According to DFT (r2SCAN), La2NCl3 [Ibam, no. 72] has a volume of 24.7 Å³/atom.

When KLiSi2O5 (P21) is measured, the volume is 12.99 Å³/atom (150 K, diffraction). According to DFT (r2SCAN), KLiSi2O5 [P2_1, no. 4] has a volume of 13.1 Å³/atom.

According to DFT (r2SCAN), WTeO5 [P4] has a volume of 14.7 Å³/atom.

At the r2SCAN+rVV10 level, ScHf3Si4 [Pm] shows a volume of 17.0 Å³/atom.

According to DFT (r2SCAN), Ca3Al2Ge4O14 [P321, no. 150] has a volume of 11.9 Å³/atom.

According to DFT (r2SCAN), Lu3Th [Pm-3m, no. 221] has a volume of 30.0 Å³/atom.

At the DFT (r2SCAN) level, SrSnP [P4/nmm, no. 129] shows a volume of 28.7 Å³/atom.

At the r2SCAN+rVV10 level, LiAl(CN2)2 [P2/m] shows a volume of 9.7 Å³/atom.

At the DFT (r2SCAN) level, tetragonal lanthanum fluoroselenide shows a volume of 20.6 Å³/atom.

At the r2SCAN+rVV10 level, Tl4BaV2O8 [I4_1/a, no. 88] shows a volume of 18.3 Å³/atom.

At the DFT (r2SCAN) level, Pr4Sc5Rh7O24 [P-1] shows a volume of 11.4 Å³/atom.

At the r2SCAN+rVV10 level, Tl2SnSeS [R3m] shows a volume of 28.4 Å³/atom.

At the r2SCAN+rVV10 level, Na2InAlS4 [I-4, no. 82] shows a volume of 23.9 Å³/atom.

At the DFT (r2SCAN) level, carbon nitride imide (C2HN3) shows a volume of 5.8 Å³/atom.

Experimentally, ThSb2 (P4/nmm) has a volume of 28.97 Å³/atom (diffraction). According to DFT (r2SCAN), ThSb2 [P4/nmm] has a volume of 29.9 Å³/atom.

According to r2SCAN+rVV10, ScIn2GaCl6 [Fm-3m, no. 225] has a volume of 28.7 Å³/atom.